The point defect Zn(Be) in tetragonal HgBeS2 (space group I-42d) (substituted fraction x = 1/8) was studied in HSE, where its calculated largest gap near E_F equals 2.405 eV and its calculated energy gap between occupied and unoccupied states equals 2.405 eV.
The neutral point defect V(O) in tetragonal strontium tellurate (space group I41/a) (24-atom supercell) was studied in HSEsol, where its calculated largest gap near E_F equals 3.676 eV and its calculated energy gap between occupied and unoccupied states equals 3.676 eV.
Within HSE, Ca substituting for V in Zn3V2O8 (space group Cmce) (1 in 4) (remark: doubtful) is found to have a calculated largest gap near E_F of 1.961 eV, a total spin magnetic moment of the cell of 3 μ_B and a maximum site-projected spin moment of 0.818 μ_B. As measured, undoped Zn3V2O8 (Cmce) has a band gap of 2.96 eV (powder, UV-vis absorption edge with integrating sphere).
Within GGA-PBEsol, a neutral Zn-on-Ba antisite in Ba2ZnUO6 (space group Fm-3m) (30-atom cell) is found to have a calculated largest gap near E_F of 1.577 eV and a calculated energy gap between occupied and unoccupied states of 1.577 eV.
Within r²SCAN, the point defect I(Te) (site 1 of 3) in tetragonal Cd5MgTe6 (space group P-4m2) (substituted fraction x = 1/12) is found to have a calculated largest gap near E_F of 1.238 eV and a calculated energy gap between occupied and unoccupied states of 0.000 eV.
Within HSE, the point defect Nb(In) in chalcopyrite silver indium selenide (space group I-42d) (substituted fraction x = 1/8) is found to have a calculated largest gap near E_F of 0.471 eV, a calculated energy gap between occupied and unoccupied states of 0.302 eV, a total spin magnetic moment of the cell of 2 μ_B and a maximum site-projected spin moment of 1.409 μ_B. Experiment gives undoped AgInSe2 (I-42d) a band gap of 1.2 eV (powder, optical band gap).
Within HSE, Cd4ZnSe4Te (space group Cm) is found to have a calculated largest gap near E_F of 1.329 eV and a calculated energy gap between occupied and unoccupied states of 1.329 eV.
Within HSE, Te substituting for S (2-fold site) in In2S3 (space group I41md) (1 in 18) is found to have a calculated largest gap near E_F of 2.438 eV and a calculated energy gap between occupied and unoccupied states of 2.438 eV. Measurements on undoped In2S3 (β, I41/amd) find a band gap of 2.0 eV (direct).
Within mBJ, I substituting for Cl (3-fold site) in Na2Mn3Cl8 (space group R-3m) (1 in 16) is found to have a calculated largest gap near E_F of 3.341 eV and a calculated energy gap between occupied and unoccupied states of 3.341 eV.
The point defect Ni(Ir) in orthorhombic BiGaIr2Nb2 (space group Fdd2) (substituted fraction x = 1/8) was studied in HSE, where its calculated largest gap near E_F equals 1.057 eV and its calculated energy gap between occupied and unoccupied states equals 0.000 eV.
triclinic MnZnSiO5 (space group P-1) was studied in HISS (remark: not the ground state), where its calculated largest gap near E_F equals 3.733 eV, its calculated energy gap between occupied and unoccupied states equals 3.733 eV and its maximum site-projected spin moment equals 2.791 μ_B.
A neutral Tl-on-Rb antisite in RbTlZn2Sb2 (space group P-3m1) (24-atom cell) was studied in HSE, where its calculated largest gap near E_F equals 1.119 eV and its calculated energy gap between occupied and unoccupied states equals 1.119 eV.
Within B1WC, the point defect B(Sb) (site 1 of 2) in rhombohedral GST124 (space group R3m) (substituted fraction x = 1/8) (remark: doubtful) is found to have a calculated largest gap near E_F of 0.474 eV and a calculated energy gap between occupied and unoccupied states of 0.474 eV.
trigonal PtSnZr2S8 (space group P-3m1) was studied in HSE, where its calculated largest gap near E_F equals 1.271 eV and its calculated energy gap between occupied and unoccupied states equals 1.271 eV.
Within HSE12s, Fe substituting for Co in CoC4N6 (space group Pnnm) (1 in 4) is found to have a calculated largest gap near E_F of 4.524 eV, a calculated energy gap between occupied and unoccupied states of 4.524 eV, a total spin magnetic moment of the cell of 3 μ_B and a maximum site-projected spin moment of 0.908 μ_B.
The point defect Zn(Ge) in tetragonal germanium disulfide (space group P42/nmc) (substituted fraction x = 1/8) was studied in r²SCAN+D3(BJ), where its calculated largest gap near E_F equals 1.470 eV and its calculated energy gap between occupied and unoccupied states equals 0.000 eV. Experiment gives undoped GeS2 (amorphous, glass) an optical gap of 3.2 eV (approximate).